Simulation summary

Sc2Al (space group P63/mmc) was studied in rVV10, where its net spin moment equals 0.00 Bohr magnetons per atom. α-ZnMoO4 was studied in DFT-LDA, where its a-axis length equals 6.934 Å, its cell parameter along the b axis equals 8.140 Å, its lattice parameter c equals 9.619 Å, its unit-cell parameter α equals 95.53 deg, its β equals 108.01 deg and its lattice angle γ equals 102.25 deg. tetragonal K3NaSn3Se8 (space group P4/nbm) was studied in HSE06 hybrid DFT, where its a-axis length equals 8.289 Å and its lattice parameter c equals 13.801 Å. Within vdW-DF2, corundum-type Ti2O3 (space group R-3c) is found to have a net spin moment of 0.00 Bohr magnetons per atom. tetragonal ScCu2 (space group I4/mmm) was studied in r2SCAN meta-GGA, where its E_f equals -0.24 eV atom⁻¹. monoclinic AlCl3 (space group C2/m) was studied in vdW-DF3-opt2, where its E_f equals -1.75 eV atom⁻¹. Experimentally, AlCl3 (C2/m) has a formation enthalpy of -705.5 kJ/mol (298 K, Kubaschewski thermochemical tables). KSb (space group P21/c) was studied in optB88-vdW, where its a-axis length equals 7.165 Å, its cell parameter along the b axis equals 6.976 Å, its lattice parameter c equals 13.366 Å and its β equals 115.10 deg. When it is measured, a = 7.156, b = 6.917, c = 13.355 Å (diffraction, on the paper's own axes). Within r2SCAN, harmonic, trigonal Cs2HfF6 (space group P-3m1) (remark: without LO-TO splitting) is found to have an ω_max(Γ) of 581 1/cm. rhombohedral B4C (space group R-3m) (on the r2SCAN structure) was studied in r2SCAN with independent particles and HSE06's gap, where absorption reaches 1 per μm, where its computed optical band gap energy equals 2.74 eV. Measurements on it find a band gap of 2.1 eV (rhombohedral, 298 K, listed as direct). Within optB88-vdW, orthorhombic CsGdCdSe3 (space group Cmcm) is found to have an E_f of -1.45 eV atom⁻¹. NaCl-type LaS was studied in rev-vdW-DF2, where its a-axis length equals 5.850 Å. As measured, LaS (Fm-3m) has a = 5.85 Å. hexagonal Eu9MgB20O41S2 (space group P6_3/m) was studied in DFT-LDA, where its computed bandgap energy equals 0.00 eV. Within RPBE, CuCd(SeO3)2 (space group P21/c) (remark: it relaxed far from the starting structure) is found to have a μ_spin(Cu) of 0.59 μ_B. CaIrO3 (space group Cmcm) was studied in revPBE, where its average volume per atom equals 11.9 A^3/atom. In the lab, CaIrO3 (Cmcm) shows a volume of 11.34 Å³/atom (diffraction). monoclinic Li2In2SiS6 (space group Cc) was studied in DFT-LDA, where its computed bandgap energy equals 2.01 eV. Measurements on it find a band gap of 3.61 eV. Within HSE06 hybrid DFT, rhombohedral LiCa3OsO6 (space group R-3c) is found to have a μ_spin(Os) of 1.39 μ_B. When it is measured, the ordered moment is 2.2 μB (for Os, neutron powder diffraction). Within DFT (PBEsol), Ag3PO4 (space group P-43n) is found to have an a-axis length of 5.977 Å. In experiments on it, a = 6.01 Å (H2_1, diffraction). Within r2SCANh, Reuss's bound, as under hydrostatic pressure, orthorhombic BaMgF4 (space group Cmc2_1) is found to have a bulk modulus K of 58 GPa. Experimentally, it has a bulk modulus of 60.65 GPa (orthorhombic, 293 K, adiabatic, Hill average of measured single-crystal constants, ultrasonic pulse). 2-MnP4 (r²SCAN-relaxed geometry) was studied in DD-RSH-CAM, where its computed bandgap energy equals 1.55 eV. In the lab, MnP4 (monoclinic 8-layer (8L), C2/c) shows a band gap of 0.28 eV (single crystal, thermal gap, twice the resistivity activation energy, resistivity vs temperature). Yb2CdS4 thiospinel was studied in HSE06+D3, where its a-axis length equals 10.976 Å. Experimentally, it has a = 11.072 Å (diffraction). Within PBE+D3, tetragonal NdB4 (space group P4/mbm) is found to have an average volume per atom of 10.5 A^3/atom. Experimentally, it has a volume of 10.56 Å³/atom (diffraction). Within optB88-vdW, sillenite Bi12GeO20 is found to have an elastic modulus C33 of 122 GPa, an elastic modulus C44 of 25.9 GPa and an elastic modulus C66 of 25.9 GPa. As measured, it has a C44 of 25.5 GPa (cubic, single crystal). Within MS2, RuO2 (space group Pa-3) is found to have a μ_spin(Ru) of 0.32 μ_B. Within DFT-LDA, rock-salt YbTe (remark: the same as without the splitting, since it is a metal in LDA) is found to have an ω_max(Γ) with LO-TO splitting of 133 1/cm. Experimentally, YbTe (Fm-3m) has a zone-centre LO phonon of 145 cm⁻¹ (IR). Within DFT (PBE), LuNiC2 (space group Amm2) is found to have an average volume per atom of 11.6 A^3/atom. tetragonal KAg2SbS4 (space group I-42m) was studied in DFT (PBEsol), where its computed lowest direct bandgap equals 1.14 eV. Within r2SCAN meta-GGA, orthorhombic Ba2YCu4O8 (space group Cmmm) is found to have an elastic modulus C33 of 196 GPa, an elastic modulus C44 of 18.0 GPa and an elastic modulus C66 of 59.2 GPa. Within revPBE, rutile FeF2 (space group P4_2/mnm) (remark: in its own antiferromagnetic order) is found to have a net spin moment of 0.00 Bohr magnetons per atom. Measurements on FeF2 (amorphous) find a saturation moment per atom of 1.3 μB (film, approximate; saturated at high field, below 21 K, magnetization). Hf3Ge2 (space group P4/mbm) was studied in B3LYP, where its E_f equals -0.61 eV atom⁻¹. defect chalcopyrite HgIn2Se4 was studied in DFT (PBE), where its computed bandgap energy equals 0.62 eV. As measured, it has a band gap of 1.45 eV. Within vdW-DF3-opt2, Tl6SeI4 (space group P4/mnc) is found to have an E_f of -0.57 eV atom⁻¹. When it is measured, the formation enthalpy is -609.7 kJ/mol (298 K, EMF). Ni3Sn-type LaAl3 (space group P63/mmc) was studied in revPBE, where its E_f equals -0.45 eV atom⁻¹. As measured, it has a formation enthalpy of -176 kJ/mol (powder, direct calorimetry).